Simulation summary

Q: What does rev-vdW-DF2 give for hexagonal WSeTe [P-6m2, hexagonal]?
A: The volumetric mass density is 9.429 g/cc, the mean nearest-neighbor separation is 2.644 Å, the a-axis length is 3.415 Å, the c is 13.62 Å and the mean W-site bond distance (CN = 6) is 2.644 Å.

Q: What does DFT-PBEsol give for hexagonal ordered Sn0.5Ge0.5 [P6_3/mmc, hexagonal] (P = 6 GPa)?
A: The volumetric mass density is 7.387 g/cc, the mean nearest-neighbor separation is 2.799 Å and the d_min(Sn–any atom) is 2.799 Å.

Task: estimate the DFT-PBEsol result for Pt2SSe [P-6m2].
Answer: volumetric mass density 12.04 g/cc, mean nearest-neighbor separation 2.587 Å, a-axis length 3.812 Å, c 5.496 Å and mean Pt-site bond distance (CN = 8) 2.633 Å

Q: What does DFT-PBEsol give for cubic Co3Fe5 [Im-3m, cubic] ((001) in-plane biaxial strain of -0.8%)?
A: The volumetric mass density is 8.668 g/cc, the mean nearest-neighbor separation is 2.421 Å, the d_min(Fe–first shell) is 2.421 Å, the largest Fe–ligand distance in the first coordination shell is 2.421 Å and the εzz (z normal to the (001) plane) is 0.877 %.

Q: What does DFT-PBE give for orthorhombic TiBi2ZnO6 [Amm2, orthorhombic]?
A: The volumetric mass density is 6.697 g/cc, the mean nearest-neighbor separation is 1.937 Å, the a-axis length is 7.241 Å, the b-axis lattice constant is 6.141 Å, the c is 6.995 Å and the d_min(Bi–any atom) is 2.158 Å.

Q: What does DFT-PBE give for hexagonal Co6MoNb [P-6m2, hexagonal]?
A: The volumetric mass density is 9.600 g/cc, the mean nearest-neighbor separation is 2.490 Å, the a-axis length is 5.131 Å, the c is 4.115 Å and the mean Nb-site bond distance (CN = 12) is 2.573 Å.

Q: What does DFT-r2SCAN give for tetragonal Sn2SrPbO6 [P4/mmm, tetragonal]?
A: The volumetric mass density is 7.714 g/cc, the mean nearest-neighbor separation is 2.203 Å, the a-axis length is 4.074 Å, the c is 8.149 Å and the mean Sn-site bond distance (CN = 6) is 2.037 Å.

Task: estimate the DFT-r2SCAN result for monoclinic Ge2Sb2S5 [Cm, monoclinic].
Answer: volumetric mass density 4.221 g/cc, mean nearest-neighbor separation 2.481 Å, a-axis length 12.32 Å, b-axis lattice constant 5.479 Å, c 8.617 Å and lattice angle β of the conventional cell 132.0 degrees

Q: What does DFT-PBEsol give for tetragonal Al4CuRu [P4/mmm, tetragonal]?
A: The volumetric mass density is 4.605 g/cc, the mean nearest-neighbor separation is 2.518 Å, the a-axis length is 4.270 Å, the c is 5.390 Å and the mean Ru-site bond distance (CN = 10) is 2.551 Å.

Task: estimate the DFT-PBE result for rhombohedral GaBiO3 [R-3c, rhombohedral].
Answer: volumetric mass density 8.987 g/cc, mean nearest-neighbor separation 2.080 Å, a-axis length 5.596 Å, c 13.36 Å and mean Bi-site bond distance (CN = 3) 2.354 Å

Q: What does DFT-PBEsol give for monoclinic MnPdTe2Se2 [P2/m, monoclinic]?
A: The volumetric mass density is 7.282 g/cc, the mean nearest-neighbor separation is 2.514 Å, the a-axis length is 5.426 Å, the b-axis lattice constant is 3.609 Å, the c is 6.691 Å and the lattice angle β of the conventional cell is 90.73 degrees.

Q: What does DFT-PBE give for trigonal BiNaTeSe [P3m1, trigonal] (ordered, space group P3m1, 50% unlike pairs)?
A: The volumetric mass density is 4.813 g/cc, the mean nearest-neighbor separation is 2.890 Å, the a-axis length is 5.152 Å and the c is 26.33 Å.

Q: What does DFT-PBEsol give for orthorhombic NbRbSe3 [Amm2, orthorhombic]?
A: The volumetric mass density is 5.080 g/cc, the mean nearest-neighbor separation is 2.627 Å, the a-axis length is 4.827 Å, the b-axis lattice constant is 7.281 Å, the c is 7.724 Å and the average first-shell bond length around the Se site is 2.460 Å.

Q: What does DFT-r2SCAN give for KAlGeO4 [P31c]?
A: The volumetric mass density is 3.132 g/cc, the mean nearest-neighbor separation is 1.913 Å, the a-axis length is 5.238 Å, the c is 9.046 Å and the mean Ge-site bond distance (CN = 4) is 1.743 Å.

Task: estimate the DFT-PBEsol result for cubic strontium difluoride [Fm-3m, cubic] ((110) in-plane biaxial strain of +1%).
Answer: volumetric mass density 4.300 g/cc, mean nearest-neighbor separation 2.497 Å, d_min(F–first shell) 2.497 Å, largest F–ligand distance in the first coordination shell 2.517 Å and εzz (z normal to the (110) plane) -0.850 %
Experimentally, unstrained SrF2 (Fm-3m) has a density of 4.24 g/cm³ (293 K).

Q: What does rev-vdW-DF2 give for rhombohedral Bi2MnSe4 [R-3m, rhombohedral]?
A: The volumetric mass density is 7.129 g/cc, the mean nearest-neighbor separation is 2.799 Å, the a-axis length is 4.067 Å, the c is 38.47 Å and the mean Se-site bond distance (CN = 3) is 2.791 Å.
Experiment gives Bi2MnSe4 (R-3m) a = 4 Å (film, 20 layers, STM atomic imaging).